First-principles data

| Crystal | Space group | Case | Theory | Remark | Result | lab value |
|---|---|---|---|---|---|---|
| SrGeSSe | P4/mmm | - | LDA | without LO-TO splitting | highest Γ-point phonon frequency 284 cm-1 | - |
| Sc4Au3In | R-3m | -2% biaxial strain in the (10-10) plane | HSE06 | - | average volume per atom 19.8 A^3/atom | - |
| GaAs | P4$_{2}$/mnm | +3.6% biaxial strain in the (001) plane, other dimensions held | PBEsol | - | softest optical mode frequency at q = 0 (negative if unstable) 37.79 cm-1 | - |
| Ga$_{2}$Cu$_{4}$Pt$_{5}$Ni | C2/m | - | SOGGA | - | average DOS within approximately ±0.4 eV of the Fermi level 0.456 states/eV per atom | - |
| Sr2GeSe4 | P21/m | - | r²SCANh | - | calculated band gap E$_{g}$ 2.38 eV | Sr2GeSe4 (Ama2): band gap 2.0 eV (optical) |
| Ga$_{3}$AlPt$_{4}$Ge$_{4}$ | P-43m | - | PBEsol | - | average DOS within approximately ±0.4 eV of the Fermi level 0.349 states/eV per atom; highest phonon frequency at q = 0 for the cell used in the calculation 272.9 cm-1; ΔE$_{mix}$ vs. F-43m PtGaGe and F-43m PtAlGe -0.936 meV/atom | - |
| Ca$_{6}$Se$_{3}$O$_{2}$ | C2/m | - | PBEsol | without LO-TO splitting | highest Γ-point phonon frequency 302 cm-1 | - |
| AlZr$_{3}$C | Pm-3m | on the lattice of Ti3AlC | HSE06 | - | average DOS within approximately ±0.2 eV of the Fermi level 0.249 states/eV per atom | - |
| Rh$_{3}$Sc$_{2}$Ge | R-3m | - | r2SCAN | - | electron-phonon resistivity at 300 K 47.1 micro-ohm cm | - |
| rutile GeO$_{2}$ | - | +2% uniaxial strain along [110], other dimensions held | r²SCAN-L | - | energy relative to the unstrained structure 4.801 meV/atom; σ (uniaxial, tension positive) 8.687 GPa | - |
| TiZnTeO$_{6}$ | P312 | - | PBEsol | - | electron band mass 0.43 m_e | - |
| CdK$_{4}$As$_{2}$ | R-3m | at 6 GPa | PBEsol | doubtful | harmonic mean of the directional hole effective masses 1.941 m_e | - |
| Na2TlInBr4 | P2/m | -1.5% uniaxial strain along [100] | HSE06 | - | calculated minimum vertical band gap 3.432 eV; energy relative to the unstrained structure 0.367 meV/atom; σ (uniaxial, tension positive) -0.240 GPa | - |
| ordered Sc$_{0.5}$In$_{0.5}$N | P4/nmm | - | r2SCAN | - | calculated band gap E$_{g}$ 0.89 eV | - |
| chalcostibite CuSbS2 | Pnma | +3% uniaxial strain along [100], other dimensions held | r2SCAN | - | mean nearest-neighbor separation 2.342 angstrom; minimum distance from Cu to its nearest neighbors 2.300 angstrom; maximum distance from Cu to its first-shell neighbors 2.319 angstrom | - |
| AlRbCs$_{2}$F$_{6}$ | Fm-3m | - | PBEsol | - | total (electronic + ionic) dielectric constant 8.5 | - |